Simulation summary

Formula	Space group	Theory	Result	experiment
Ba3TeSe2	P-3m1	r²SCAN+rVV10	distance to the next valence band 0.00 eV	-
CeLiSi2	Pnma	r2SCAN	largest spin moment within a sphere 0.95 μB	-
Co3La2	Cmce	r2SCAN	largest spin moment within a sphere 1.64 μB; best other order less best altermagnet -152 meV per magnetic atom	ordered moment = 0.35 μB (powder, for Co, neutron diffraction)
Cs2AgNpI6	P-3m1	r²SCAN+U	magnetic moment 0.40 μB per atom	-
BiCrI6	C2	r²SCAN+U+rVV10	other spins edge below the valence band top 0.08 eV; other spins edge above the conduction band bottom 1.71 eV	-
O2PbF5	P-1	r²SCAN+rVV10	hole mass (at 7° from [10−1]) 9.2 m_e; hole mass (at 21° from [101]) 15 m_e; hole mass (at 9° from the normal to the ac plane) 38 m_e	-
CdBi2Cs4Cl12	R-3m	r²SCAN shifted to the HSE06 gap + spin-orbit coupling	refractive index at long wavelengths 1.86; electronic permittivity 3.45; refractive index at 589 nm 1.93; birefringence at long wavelengths 0.005; birefringence at 589 nm 0.006; Abbe number 15	-
Fe8WNb3	P3m1	r2SCAN	magnetisation 1.35 T; spin polarisation at Fermi level 36 %	-
Y4GeO8	Pnma	r2SCAN	nearest neighbours (Ge–O) 1.76 Å; nearest neighbours (Y–O) 2.18 Å	-
RhZnSr2O6	I4/m	r2SCAN	mean Bader charge (Sr) 1.64 e; mean Bader charge (Zn) 1.44 e; mean Bader charge (Rh) 1.97 e; mean Bader charge (O) -1.11 e	-
C30H28O4S4	P-1	r²SCAN+rVV10	electrons per atom (filled shells, C 2p) 2.8; band centre from the valence band top (filled shells, C 2p) -5.12 eV; electrons per atom (filled shells, H 1s) 0.7; band centre from the valence band top (filled shells, H 1s) -5.64 eV; electrons per atom (filled shells, O 2p) 4.4; band centre from the valence band top (filled shells, O 2p) -5.02 eV	-
BiAg2S3	P-1	r2SCAN	formation energy -0.20 eV per atom	-
In3Cu2IrMg3	P-62m	r2SCAN	interband ε2 (0.5 eV) 80; interband ε2 (0.75 eV) 86; interband ε2 (1 eV) 62; interband ε2 (1.25 eV) 50; interband ε2 (1.5 eV) 34; interband ε2 (2 eV) 23	-
PtRhHf	P6_3/mmc	r2SCAN	plasma frequency 3.79 eV; rms Fermi velocity 3.98 ×10⁵ m/s; resistivity times mean free path 14.9 ×10⁻¹⁶ Ω m²; lowest plasma frequency 3.64 eV; highest plasma frequency 4.06 eV; resistivity times mean free path along best axis 11.0 ×10⁻¹⁶ Ω m²	-
Sn2Pt5La	Immm	r2SCAN	permittivity at 633 nm (ε1) -4.5; permittivity at 633 nm (ε2) 20	-
VInSbO6	C2/c	r²SCAN+U shifted to the HSE06 gap	refractive index at long wavelengths 2.12; electronic permittivity 4.49; refractive index at 589 nm 2.21; birefringence at long wavelengths 0.177; birefringence at 589 nm 0.234; Abbe number 10	-
ordered Ba0.25Sr0.75CoO3	P1	r²SCAN+U shifted to the HSE06 gap	refractive index at long wavelengths 2.33; electronic permittivity 5.42; refractive index at 589 nm 2.50; birefringence at long wavelengths 0.312; birefringence at 589 nm 0.380; Abbe number 9.1	-
V2HfNa3Se6	C2/m	r2SCAN	electrons per atom (filled shells, Hf 5d) 2.6; electrons per atom (filled shells, V 3d) 3.7; band centre from the valence band top (filled shells, V 3d) -1.30 eV; electrons per atom (filled shells, Se 4p) 4.9; band centre from the valence band top (filled shells, Se 4p) -2.92 eV	-
Al3GaIrSr	Pmma	r2SCAN	nearest neighbours (Ir–Al) 2.37 Å; nearest neighbours (Ir–Ga) 2.74 Å; nearest neighbours (Sr–Ir) 3.12 Å	-
Al2CuFe2	R-3m	r2SCAN	states at the Fermi level 0.37 per eV per atom	-
Mn4NbHf	F-43m	r2SCAN	permittivity at 633 nm (ε1) 1.2; permittivity at 633 nm (ε2) 24	-
C11H12O4	P-1	r²SCAN+rVV10	mean Bader charge (C) 0.36 e; mean Bader charge (H) 0.06 e; mean Bader charge (O) -1.16 e	-
Pb3Zr5	P6_3/mcm	r2SCAN	interband ε2 (3 eV) 12; interband ε2 (5 eV) 12	-
Zr2AuAl	P4/mmm	r2SCAN	resistivity times mean free path along worst axis 22.9 ×10⁻¹⁶ Ω m²	-
Sc4La5Ge4	I4/m	r2SCAN	quadrupole coupling size (Ge) 16.5 MHz; highest NQR line (Ge) 2.68 MHz	-
Zr8ON2	C2/m	r2SCAN	mean Bader charge (Zr) 0.68 e; mean Bader charge (O) -1.51 e; mean Bader charge (N) -1.97 e	-
ordered SrZn2In1.5Ga0.5	P-4m2	r2SCAN	states at the Fermi level per eV per atom of its element (Sr 4d) 0.46; states at the Fermi level per eV per atom of its element (Zn 3d) 0.012; states at the Fermi level per eV per atom of its element (In 5s) 0.048; states at the Fermi level per eV per atom of its element (In 5p) 0.57; states at the Fermi level per eV per atom of its element (Ga 4s) 0.083; states at the Fermi level per eV per atom of its element (Ga 4p) 0.44	-
KMgVBr6	C2/c	r²SCAN+U+rVV10	effective density of valence states at 300 K 5.7e+20 per cm³; distance to the next valence band of its spin 0.00 eV; distance to the valence top of the other spin 0.46 eV	-
Ga4Pd2Ca3	C2/m	r2SCAN	width of hyperbolic range 0.00 eV; mean interband ε2 from 800 to 2500 nm 41	-
CaFe2O4-type Rh2NaO4	-	r2SCAN	mean Bader basin volume (Na) 7.3 Å³; mean Bader basin volume (Rh) 11.4 Å³; mean Bader basin volume (O) 10.8 Å³	-
Bi2Ti2ZrSc	I4mm	r2SCAN	density 8.13 g/cm³	-
Ti2LiO4	P2/m	r²SCAN+U	magnetisation 0.073 T; spin polarisation at Fermi level 38 %	-